First-principles data

At the optB88-vdW level, Mg14CdSb (P-6m2) shows an atomic volume of 22.6 Å3/atom.
At the CHGNet 0.3.0 (machine-learned potential) level, dhcp Al (P63/mmc) (+1% biaxial strain in the (0001) plane) shows an atomic volume of 16.6 Å3/atom. Measurements on unstrained Al (Fm-3m) find a volume of 16.60 Å³/atom (diffraction).
According to GGA-PBEsol, hexagonal InGaO₃ (external pressure of 1.5 GPa) has an atomic volume of 11.5 Å3/atom. Experiment gives InGaO3 (P63/mmc) at ambient pressure a volume of 11.42 Å³/atom (diffraction).
At the MACE-MPA-0 (machine-learned potential) level, InGaTe3 (Cc) shows an atomic volume of 34.5 Å3/atom.
At the MACE-MPA-0 (machine-learned potential) level, La₅Sn₃ intermetallic (P6₃/mcm) (biaxially strained by +3% in the (101̄0) plane) shows an atomic volume of 35.1 Å3/atom.
According to RPBE, Al₂NP (P3m1) has an atomic volume of 15.6 Å3/atom.
According to GGA-PBE, Mg₄CGe (P4/mmm) has an atomic volume of 18.1 Å3/atom.
According to GGA-PBEsol, SnGe₂Te₃ (I4/mmm) (external pressure of 4.5 GPa) has an atomic volume of 25.5 Å3/atom.
According to Stillinger-Weber (force field), Hg₃SeTe₂ (P3m1) has an atomic volume of 31.8 Å3/atom.
According to PET-OMat-S (machine-learned potential), K₂LiSbCl₆ (Fm3̄m) has an atomic volume of 28.4 Å3/atom.
At the GGA-PBE level, titanium platinum silicide (TiPtSi) (Pnma) shows an atomic volume of 15.0 Å3/atom.
At the GGA-PBEsol level, NiAs-type PtSn (P6₃/mmc) (uniaxially strained by -3% along [112̄0]) shows an atomic volume of 19.9 Å3/atom. In experiments on unstrained PtSn (P63/mmc), the volume is 19.78 Å³/atom (diffraction).